First-principles data

zincblende ZnS, under biaxial strain of +1.6% in the (001) plane / PBEsol on HSE06 bands + spin-orbit coupling / electron mobility averaged over all directions at 300 K 446.4 cm² V⁻¹ s⁻¹ / electron mobility (strain-plane average, 300 K) 447.2 cm² V⁻¹ s⁻¹ / electron mobility perpendicular to the strained plane at 300 K 444.8 cm² V⁻¹ s⁻¹ / isotropically averaged hole mobility (T = 300 K) 62.42 cm² V⁻¹ s⁻¹ / average hole drift mobility in the plane of strain at 300 K 54.53 cm² V⁻¹ s⁻¹ / mobility of holes along the normal to the strained plane at T = 300 K 78.19 cm² V⁻¹ s⁻¹ [observed: unstrained ZnS (cubic, F-43m): hole mobility 0.001 m²/(V s) (298 K); unstrained ZnS (zincblende, F-43m): electron mobility 165 cm²/(V s) (300 K, intrinsic)]
cubic BAs (F-43m), +2.4% biaxial strain in the (111) plane, other dimensions held / PBEsol / ⟨d_NN⟩ 2.078 angstrom / shortest center-to-vertex distance in the B coordination polyhedron 2.078 angstrom / distance from B to its farthest first-shell neighbor 2.108 angstrom
tetragonal IrS₂ (P4₂/mnm) / LDA / heat of formation -0.36 eV per atom [observed: IrS2 (Pnma): formation enthalpy -133.1 kJ/mol (298.15 K)]
trigonal TaTi₂C₃ (P-3m1), same cell size and shape as ZrTi₂C₃ / WC / near-Fermi-level density of states (DOS, window half-width ≈ 0.2 eV) 0.271 states/eV per atom
hexagonal ReAl₂ (P6₃/mmc) / PBEsol / near-Fermi-level density of states (DOS, window half-width ≈ 0.2 eV) 0.330 states/eV per atom / G_VRH 51.16 GPa / VRH-averaged elastic modulus E 136.6 GPa / C11 148.5 GPa / C12 118.9 GPa / C13 136.0 GPa
orthorhombic MgTiB₄ (Pmmm) / LDA / near-Fermi-level density of states (DOS, window half-width ≈ 0.4 eV) 0.264 states/eV per atom / G_VRH 200.2 GPa / VRH-averaged elastic modulus E 458.3 GPa / largest normal-mode wavenumber at the simulation cell's Brillouin-zone center 895.4 cm-1 / ν_H 0.145 / polycrystalline longitudinal sound velocity 11.41 km/s
2H-AlN / r²SCAN / directionally averaged hole effective mass (harmonic mean) 0.683 mₑ
cubic Mg₂Si (Fm-3m), [001] axis strained uniaxially by +3% / PBEsol / polycrystalline shear wave velocity 4.762 km/s / θ_D^el 560.7 K [observed: unstrained Mg2Si (Fm-3m): Debye temperature 398 K]
NaLi3O2 (Pn-3m) / PBE / electron band mass 0.54 mₑ
AlB2-type LuB₂ / PET-OMAD-S (machine-learned potential) / atomic volume 10.9 Å3/atom [observed: volume 11.26 Å³/atom (diffraction)]
C15 HfW₂ (Fd-3m), ε = +1% along [111], all other strain components zero / PBEsol / theoretical bandgap 0.00 eV
B1 RbCl, 0.5 GPa / PBE / ν_H 0.291 / polycrystalline longitudinal sound velocity 3.166 km/s / polycrystalline shear wave velocity 1.719 km/s / θ_D^el 172.3 K [observed: RbCl (B1, Fm-3m) at ambient pressure: transverse speed of sound 1.62 km/s (polycrystal); RbCl (Fm-3m) at ambient pressure: longitudinal speed of sound 3.077 km/s (isotropic speed); RbCl (NaCl type, Fm-3m) at ambient pressure: Debye temperature 168 K (calorimetric); RbCl (rock salt, Fm-3m) at ambient pressure: Poisson's ratio 0.295 (298 K, Hill average of single-crystal elastic constants, ultrasonic pulse)]
cubic Al (Fm-3m), under biaxial strain of -1% in the (110) plane / r²SCAN (remark: doubtful: the k-mesh, or the interpolation on it, may be too coarse) / EPC constant λ 0.361 / electron MFP at 300 K 28.40 nm [observed: unstrained Al (Fm-3m): electron–phonon coupling constant 0.38 (by McMillan's formula)]
V3N (P6322) / PBEsol / calculated density 6.208 g/cm^3 / ⟨d_NN⟩ 1.947 angstrom / unit-cell edge length a 4.777 angstrom / lattice constant c 4.517 angstrom / ⟨d_NN⟩ (V site, 2-fold coordination) 1.947 angstrom [observed: V3N (phase not stated): density 5.987 g/cm³ (X-ray density)]
diamond-cubic Ge (Fd-3m) / PBEsol / ν_H 0.213 / polycrystalline longitudinal sound velocity 5.008 km/s / polycrystalline shear wave velocity 3.026 km/s / θ_D^el 351.2 K [observed: Poisson's ratio 0.27 (diamond, 300 K), longitudinal speed of sound 5.295 km/s (cubic, 0 K), transverse speed of sound 3.18 km/s (298 K, quasi-isotropic), Debye temperature 374 K (compiled low-temperature limit)]
T2-MgAl₂C₂ (P-3m1) / LDA (VWN) / directionally averaged hole effective mass (harmonic mean) 0.616 mₑ
Ga (Cmce) / LDA / near-Fermi-level density of states (DOS, window half-width ≈ 0.4 eV) 0.230 states/eV per atom
hcp Re (P6₃/mmc), under biaxial strain of -2.4% in the (0001) plane / EAM (force field) / energy relative to the unstrained structure 41.39 meV/atom / mean in-plane stress (negative in compression) -19.40 GPa
tetragonal K₂IBr (P4/mmm) / PBEsol / B_0 13 GPa
Heusler HfPd₂Al (Fm-3m) / LDA / near-Fermi-level density of states (DOS, window half-width ≈ 0.2 eV) 0.587 states/eV per atom / ⟨v_F⟩ 4.752 10⁵ m/s
Li4H3I (Pm-3m) / PBEsol / atomic volume 15.5 Å3/atom
cubic Zn₄TeO₃ (P-43m) / PBE / atomic volume 15.7 Å3/atom
cubic CoGe (Pm-3m) / AM05 / near-Fermi-level density of states (DOS, window half-width ≈ 0.2 eV) 0.883 states/eV per atom / ⟨v_F⟩ 2.927 10⁵ m/s / spin polarization around the Fermi energy -48.55 % / largest local magnetic moment (spin contribution) 0.616 μB / ħω_p (directional average) 5.953 eV / ρ_0λ averaged over transport directions 7.945 10⁻¹⁶ Ω m²
cubic TiC (Fm-3m), same cell size and shape as ZrC / PBEsol / near-Fermi-level density of states (DOS, window half-width ≈ 0.2 eV) 0.183 states/eV per atom / ⟨v_F⟩ 5.207 10⁵ m/s / G_VRH 80.57 GPa / VRH-averaged elastic modulus E 179.1 GPa / C11 130.2 GPa / C12 50.15 GPa [observed: unstrained TiC (cubic, Fm-3m): Young's modulus 448 GPa; unstrained TiC (face centered cubic, Fm-3m): shear modulus 186 GPa]